We ran MACE-MPA-0 (machine-learned potential) on VTaCN (P6̄m2, #187) and found that its wavenumber of the lowest-lying optical phonon at the Brillouin zone centre (negative if imaginary) is 64.33 1/cm.

When Y₂NiP (Amm2, #38) is calculated with PBEsol (remark: without LO-TO splitting), the highest-frequency Γ mode without LO–TO splitting is 288 1/cm.

We ran GFN1-xTB (tight binding) on AlB₅N₆ (P3m1, #156) ((0001) plane strained biaxially by +0.75%) and found that its calculated VBM–CBM gap is 1.0 eV.

We ran r²SCAN on BaScAu₂ (P4/mmm, #123) and found that its D_calc is 9.768 g/cm³, its mean nearest-neighbour (NN) spacing is 3.051 Å, its lattice parameter a is 3.549 Å, its lattice parameter c is 7.775 Å and its Sc-site bond length averaged over the 8 nearest neighbours is 2.903 Å.

When Li₂MgGeSe₂S₂ (C2, #5) is calculated with PET-OMat-S+D3(BJ) (machine-learned potential), the Hill shear modulus is 15.74 GPa, the VRH Young's modulus is 41.78 GPa, the highest Γ-point phonon frequency of the simulation cell is 420.2 1/cm, the alloy formation enthalpy from the I4̄ parent compounds Li₂MgGeS₄ and Li₂MgGeSe₄ is 4.063 meV atom⁻¹, the Poisson's ratio νH in the Hill approximation is 0.328 and the polycrystalline P-wave velocity is 4.404 km/s.

We ran PBEsol on Mn₃HgS₂Se₂ (R3m, #160) (remark: not the ground state) and found that its mean atomic volume is 24 Å3/atom.

We ran optB88-vdW on Na₂SnGeTe₄ (Fmm2, #42) and found that its heat of formation is -0.4 eV/atom.

We ran HSE06 on Au₆CdAg (Cmmm, #65) and found that its calculated VBM–CBM gap is 0.0 eV.

When W₂Mo₂GeSi₇ (P4mm, #99) is calculated with HSE06, the mean atomic volume is 13 Å3/atom.

Experimentally, ZnTe (P63mc) has a band gap of 2.3 eV (nanostructure, micro-photoluminescence of single nanowires at room temperature). We ran TASK on wurtzite zinc telluride (P6₃mc, #186) ((0001) biaxial strain, ε∥ = +2.4%, ε⊥ = 0) and found that its calculated VBM–CBM gap is 2.4 eV.

Experimentally, ZnSiN2 (Pna21) has a refractive index of 2.18 (film, at 676.4 nm, in the basal plane, TM guided mode, assumed to be n_y). We ran r²SCAN on orthorhombic ZnSiN2 (Pna21) (+5.4% shear strain between [001] and [100]) and found that its wavenumber of the lowest-lying optical phonon at the Brillouin zone centre (negative if imaginary) is 144.2 1/cm, its mean high-frequency relative permittivity is 4.810 and its zero-frequency electronic refractive index (directional average) is 2.193.

When ScHfAuZn (P4mm, #99) is calculated with PET-OMAD-S (machine-learned potential), the Hill shear modulus is 38.53 GPa, the VRH Young's modulus is 103.4 GPa, the C11 is 129.9 GPa, the C12 is 96.15 GPa, the C13 is 97.99 GPa and the C33 is 134.8 GPa.